DFT results

| formula | symmetry | case | functional | remark | result | observed |
|---|---|---|---|---|---|---|
| Sc<sub>2</sub>InO | R-3m, rhombohedral | P = 3 GPa | r2SCAN meta-GGA | - | volume 16 Å^3/atom | - |
| downeyite (SeO<sub>2</sub>) | - | - | PET-OMAD-S+D3(BJ) (machine-learned potential) | - | volume 14 Å^3/atom | volume 14.75 Å³/atom (286 K, diffraction) |
| SnGe<sub>11</sub>Si<sub>2</sub> | R3m, rhombohedral | P = 2 GPa | r2SCAN meta-GGA | - | volume 23 Å^3/atom | - |
| C<sub>8</sub>H<sub>12</sub>S<sub>4</sub> | P-1, triclinic | P = 1 GPa | TASK | doubtful | hole eff. mass (directional harmonic avg.) 2.277 m₀ | - |
| fcc Ti | - | - | EAM (force field) | - | bulk modulus 99 GPa | Ti (P63/mmc): bulk modulus 105 GPa |
| HfPd2In | P4/mmm | +1.5% uniaxial strain along [100], other dimensions held | r²SCAN+SOC | - | N(E) within ~0.2 eV of E<sub>F</sub> 0.465 states/eV per atom; average v<sub>F</sub> 4.307 10⁵ m/s; elastic strain energy 2.201 meV atom⁻¹; uniaxial stress (tension positive) 2.574 GPa | - |
| PSF<sub>3</sub> | Pmn2<sub>1</sub>, orthorhombic | - | r²SCAN+D3(BJ) | - | theoretical band gap E<sub>g</sub> 5.2 eV | - |
| Y<sub>2</sub>CoIr<sub>2</sub>Au | C2/m, monoclinic | - | r2SCAN meta-GGA | - | volume 18 Å^3/atom | - |